{"formula": "tetragonal MoRu4Ga3", "sg": "I4/mmm, No. 139", "xc": "r²SCAN", "mean atomic volume [Å^3/atom]": 13.8}
{"formula": "orthorhombic Sr2GeSe4", "sg": "Pnma, No. 62", "xc": "r²SCAN", "mean atomic volume [Å^3/atom]": 32.9, "measured": "Sr2GeSe4 (Ama2): volume 28.70 Å³/atom (diffraction)"}
{"formula": "rhombohedral PbBi2Se4", "sg": "R-3m, No. 166", "xc": "vdW-DF-cx", "mean atomic volume [Å^3/atom]": 28.4}
{"formula": "trigonal ZrTi2O6", "sg": "P-31m, No. 162", "xc": "r²SCAN", "mean atomic volume [Å^3/atom]": 11.1}
{"formula": "hexagonal Y2In", "sg": "P63/mmc, No. 194", "xc": "r²SCAN", "mean atomic volume [Å^3/atom]": 28.4, "measured": "volume 28.26 Å³/atom (diffraction)"}
{"formula": "orthorhombic TmCoGe", "sg": "Pnma, No. 62", "xc": "r²SCAN", "mean atomic volume [Å^3/atom]": 17.0}
{"formula": "trigonal Ti4VGe3", "sg": "P-31m, No. 162", "xc": "r²SCAN", "mean atomic volume [Å^3/atom]": 15.5}
{"formula": "orthorhombic AgZnAl", "sg": "Amm2, No. 38", "xc": "r²SCAN", "mean atomic volume [Å^3/atom]": 15.7}